Calculated properties

Formula & Symmetry & Case & measured & Method & Remark & Result \\
\hline
AlGa3Se4Te2 & Cm & - & - & DFT-PBEsol & - & formation energy -0.49 eV/atom \\
As1 Br1 Pb1 Sr1 & R3m & - & - & rev-vdW-DF2 & - & formation energy -1.24 eV/atom \\
Mn2Fe5Co & P4mm & - & - & MACE-MPA-0 (machine-learned potential) & without LO-TO splitting & highest zone-center phonon frequency 237 cm-1 \\
In7AlSb8 & Pmm2 & -1.5% uniaxial strain along [001] & - & DFT-PBEsol & doubtful & density of states within about 0.4 eV of the Fermi level 0.444 states/eV per atom; energy relative to the unstrained cell 1.388 meV/atom \\
C$_{8}$H$_{4}$N$_{2}$ & P2$_{1}$/c & P = 3 GPa & - & evGW@r2SCAN & - & theoretical smallest direct gap 5.679 eV \\
cobalt zinc germanide (Co$_{6}$ZnGe) & P4/mmm & non-spin-polarized & - & DFT-PBEsol & - & volume 10.7 Å³/atom \\
Cd2Zn3Ga3 & R32 & +1% biaxial strain in the (0001) plane & - & DFT (r2SCAN) & - & theoretical band gap 0.00 eV \\
L10 CoPt & - & - & CoPt (phase not stated): band gap 0 eV (metallic, no gap) & GW (G₀W₀@PBEsol) & - & theoretical band gap 0.00 eV \\
Ag1 Cu1 Si1 Te4 Zn1 & I$\bar{4}$ & - & - & AM05 & - & bulk modulus 50 GPa \\
Ba1 Na1 Nb1 O6 Pb1 & F$\bar{4}$3m & - & - & DFT (r2SCAN) & doubtful & hole mass (harmonic mean over directions) 1.521 m_e \\
C1 K1 O5 Pu1 & P6$_{3}$/mmc & - & - & hybrid DFT (HSE06) & - & theoretical band gap 4.47 eV \\
Li2PbSnS2Se2 & P2 & +0.75% biaxial strain in the (001) plane & - & hybrid DFT (HSE06) & - & lattice constant a 6.863 Å; lattice constant b 6.923 Å; lattice constant c 8.165 Å; density 4.810 g/cm³; mean distance to the nearest neighbour 2.512 Å; shortest distance from S to its first shell of neighbours 2.391 Å \\
V$_{7}$Cu intermetallic & Im$\bar{3}$m & - & - & hybrid DFT (HSE06) & - & formation energy 0.08 eV/atom \\
hafnium nickel silicide (HfNi$_{2}$Si$_{2}$) & I4/mmm & +1.5% [100] uniaxial strain & - & vdW-DF2 & - & volume 14.5 Å³/atom \\
MnTaSe3 & P21/m & - & - & hybrid DFT (HSE06) & - & density of states within about 0.2 eV of the Fermi level 0.468 states/eV per atom; largest spin moment on one atom 4.128 μB \\
C2 Cl4 N3 P1 & Cmcm & - & - & r2SCAN+D3(BJ) & without LO-TO splitting & highest zone-center phonon frequency 1540 cm-1 \\
potassium lanthanum tin oxide (KLaSn$_{2}$O$_{6}$) & P4/mmm & -2.4% [100] uniaxial strain & - & DFT (r2SCAN) & doubtful & hole mass (harmonic mean over directions) 2.709 m_e \\
C1 N1 & Pnnm & - & bulk modulus 365 GPa (single crystal, single-crystal XRD on decompression) & DFT-PBEsol & - & bulk modulus 356 GPa \\
ruthenium tungsten oxide (RuWO$_{5}$) & C2/c & at the lattice parameters of TaWO$_{5}$ & - & vdW-DF-cx & - & density of states within about 0.4 eV of the Fermi level 0.547 states/eV per atom \\
indium titanium nickel selenide (InTi$_{4}$NiSe$_{8}$) & F$\bar{4}$3m & at the lattice parameters of InCr$_{4}$NiSe$_{8}$ & - & DFT (r2SCAN) & doubtful & theoretical band gap 0.00 eV \\
ordered LiSn$_{0.5}$Ge$_{0.5}$S$_{2}$ & Cm & (100) in-plane biaxial strain of -0.5% & - & SCAN+rVV10 & - & mean electron effective mass 0.49 m_e \\
Cl1 P1 Ta1 & Cm & (001) in-plane biaxial strain of +1% & - & vdW-DF-C09 & - & density of states within about 0.2 eV of the Fermi level 0.354 states/eV per atom; energy relative to the unstrained cell 1.699 meV/atom; mean in-plane stress, positive in tension 1.562 GPa \\
Zr2SiC & P63/mmc & +1% biaxial strain in the (0001) plane & - & r2SCAN-L & - & density of states within about 0.2 eV of the Fermi level 0.409 states/eV per atom \\
magnesium gold aluminum telluride (Mg$_{2}$AuAlTe$_{4}$) & I$\bar{4}$2m & - & - & hybrid DFT (HSE06) & - & volume 31.8 Å³/atom \\
iron silicide (Fe$_{2}$Si) & P$\bar{3}$m1 & ferromagnetic order & Fe2Si (phase not stated): formation enthalpy -77.9 kJ/mol & DFT (LDA) & - & formation energy -0.53 eV/atom \\
vanadium manganese silicide (V$_{5}$Mn$_{6}$Si) & Cmmm & - & - & DFT-PBEsol & - & density of states within about 0.4 eV of the Fermi level 0.611 states/eV per atom; spin polarisation near the Fermi level -13.52 %; largest spin moment on one atom 0.248 μB \\
Mg6 S2 Se1 Te3 & P31m & - & - & hybrid DFT (HSE06) & - & theoretical band gap 2.45 eV \\
Ge4 N8 Pb1 Si1 & I$\bar{4}$ & - & - & DFT (LDA) & - & theoretical band gap 1.11 eV \\
CrFe$_{4}$Rh intermetallic & F$\bar{4}$3m & (001) in-plane biaxial strain of +2.25% & - & DFT-PBEsol & doubtful & volume 11.8 Å³/atom \\
ordered SnS$_{0.25}$Se$_{0.5}$Te$_{0.25}$ & P4mm & - & - & DFT-PBEsol & - & density 6.039 g/cm³; mean distance to the nearest neighbour 2.848 Å; lattice constant a 4.245 Å; lattice constant c 12.09 Å; mean distance from the Sn site to its first shell of neighbours 2.994 Å \\
Pd1 Se3 Si1 & C2/m & - & - & DSH & - & theoretical band gap 2.13 eV \\
Br1 F2 I3 Rb2 & Cmcm & Amm2-ordered, unlike-pair fraction 50% & - & DFT-PBEsol & - & hole mass (harmonic mean over directions) 1.209 m_e; highest zone-centre vibration of the computed cell 307.3 cm⁻¹; energy relative to the I4mm order -3.300 meV/atom \\